DFT results

Cd2SSe (P3m1), +1.5% uniaxial strain along [11-20] | PET-MAD-S 1.6 (machine-learned potential) | volume: 27.1 Å³/atom
YNbO4 (P2_1, monoclinic), +1.5% axial strain in the [001] direction | DFT-PBEsol | volume: 11.9 Å³/atom; vs lab value: unstrained YNbO4 (C2/c): volume = 12.22 Å³/atom (diffraction)
WMo2Si6 (C222, orthorhombic), -2% axial strain in the [100] direction | PET-MAD-S 1.6 (machine-learned potential) | volume: 13.1 Å³/atom
Cd2Ta3 (P4/mbm, tetragonal) | PET-OMat-S (machine-learned potential) | volume: 19.3 Å³/atom
GeO2 (P4_12_12, tetragonal), at p = 6 GPa | DFT (LDA) | volume: 10.7 Å³/atom; vs lab value: GeO2 (P42/mnm) at ambient pressure: volume = 9.26 Å³/atom (diffraction)
C49 TiSi2, -2% axial strain in the [010] direction | DFT-PBE | volume: 14.1 Å³/atom; vs lab value: unstrained TiSi2 (Fddd): volume = 14.14 Å³/atom (diffraction)
NbMoO5 (Amm2, orthorhombic), -0.5% axial strain in the [001] direction | DFT-PBEsol | volume: 13.3 Å³/atom
Pb3Sn3WO12 (R3, rhombohedral) | CHGNet 0.3.0 (machine-learned potential) | volume: 14.4 Å³/atom
SiSn (Cm, monoclinic) | GFN1-xTB (tight binding) | volume: 18.6 Å³/atom
SiC (R3m, rhombohedral) | DFT-PBEsol | volume: 10.5 Å³/atom; vs lab value: SiC (P3m1): volume = 10.33 Å³/atom (diffraction)
TaNbO4 (I4_1md, tetragonal) | PET-OMat-S (machine-learned potential) | volume: 12.2 Å³/atom
SiGe (P-6m2, hexagonal) | MACE-MPA-0 (machine-learned potential) | volume: 21.9 Å³/atom